Compound	Symmetry	Case	Functional	Remark	Result	experiment
monoclinic KCNSe	No. 14	(010) surface plane, 3.7 Å thick layer	r2SCAN+D3(BJ)-ATM	-	ionization energy 5.50 eV	-
K2NiF4-type Ca2SiO4	I4/mmm	Ag substituting for Ca, 1 in 10	OFR2	-	net spin moment of the cell 1 μB; largest spin moment on one atom 0.270 μB	-
tetragonal Cr₂CoNi₅	No. 139	-	MEAM (force field)	-	shear modulus (Hill average) 78.58 GPa; Young's modulus (Hill average) 208.3 GPa; highest zone-centre vibration of the computed cell 277.7 cm⁻¹; energy of mixing from CrNi3 and CrCo3 in the Pm-3m structure -3.021 meV/atom; Poisson's ratio (Hill average) 0.325; longitudinal speed of sound in a polycrystal 5.968 km/s	-
tetragonal Cd₄HgTe₅	No. 119	(100) surface plane, 4.6 Å thick layer	HSE06	-	calculated smallest direct gap 2.343 eV	bulk Cd4HgTe5 (alloy, F-43m): band gap = 1.05 eV (300 K, optical transmission)
monoclinic MoBr₄	No. 12	neutral V_Br center (site 2 of 3), 30-atom supercell, Mo-rich conditions	r2SCAN+rVV10	-	formation energy 1.14 eV	-
Zr₂Sn	-	(100) slab, roughly 8 Å in thickness, outermost Sn sites occupied by Pb	r2SCAN	-	density of states within about 0.2 eV of the Fermi level 1.251 states/eV per atom	-
orthorhombic Ta₅Nb₃N₈	No. 38	-	PET-OMat-S (machine-learned potential)	-	shear modulus (Hill average) 178.7 GPa; Young's modulus (Hill average) 456.3 GPa; highest zone-centre vibration of the computed cell 643.8 cm⁻¹; energy of mixing from NbN and TaN in the P63/mmc structure -7.666 meV/atom; Poisson's ratio (Hill average) 0.277; longitudinal speed of sound in a polycrystal 6.825 km/s	-
Ta4W2Mo3	P-3m1	Ti substituting for Mo (8-fold site), 1 in 12	HSE06	-	density of states within about 0.4 eV of the Fermi level 0.560 states/eV per atom	-
tetragonal YGeS	No. 139	(100) surface plane, 7.5 Å thick layer	r2SCAN	-	surface energy 1.07 J/m²	-
Co2AuSi4	R-3m	Cd substituting for Au, 1 in 4	PET-OMAD-S (machine-learned potential)	-	substitution energy 0.52 eV	-
Mg2Zn5Te7	Imm2	neutral Zn vacancy (site 2 of 3), 28-atom cell, from the pure elements	HSE06	doubtful: it includes the strain energy of another functional's geometry	formation energy 3.30 eV	-
Ca2CuN2	I4/mmm	Cd substituting for Cu, 1 in 9	optB88-vdW	-	density of states within about 0.4 eV of the Fermi level 0.578 states/eV per atom	-
orthorhombic Sc₄CSeS	No. 74	-	r2SCAN	-	volume 19.6 Å³ per atom	-
Zr3Fe2Rh	-	(110) film, about 9 Å thick ({110} on the underlying cubic axes), with Ru for the outermost Fe	r2SCAN	-	work function 4.22 eV	-
Ru2CuAl3	Pmma	(001) surface, 12.6 Å film	PET-OMAD-S (machine-learned potential)	-	surface energy 1.40 J/m²	-
trigonal HfTi₃Al₂	No. 164	vanadium on the hafnium site, substituted fraction x = 1/6	r2SCAN+SOC	doubtful: it includes the strain energy of another functional's geometry	substitution energy 0.57 eV	-
Sn5As4P	I4/mmm	(100) surface, 8.0 Å film	r2SCAN+SOC	-	work function 4.95 eV	-
monoclinic Ge₅Si₃C₆	No. 8	P_Ge center (site 4 of 5), substituted fraction x = 1/15	HSE06	doubtful: it includes the strain energy of another functional's geometry	substitution energy 0.54 eV	-
Sb3AsS6	Pmc21	-	HISS	-	calculated band gap 1.67 eV	-
B2 RuAl	Pm-3m	Cr substituting for Al, 1 in 16	r2SCAN	-	density of states within about 0.4 eV of the Fermi level 0.697 states/eV per atom	-
tetragonal zircon BiVO4	I41/amd	Co substituting for Bi, 25% Co	r2SCAN	-	net spin moment of the cell 4 μB; largest spin moment on one atom 2.879 μB	-
Mo2GaC MAX phase	P63/mmc	Ge substituting for Ga, 1 in 8	r2SCAN	-	density of states within about 0.4 eV of the Fermi level 0.546 states/eV per atom	-
trigonal Ga₃P₂As	No. 156	neutral As_Ga center (site 4 of 6), cell size N_atoms = 48	AM05	-	calculated gap between filled and empty levels 0.149 eV	-
rhombohedral Co₅Cu₂	No. 166	(112̄0) surface plane, 6.2 Å thick layer	MEAM (force field)	-	surface energy 1.91 J/m²	-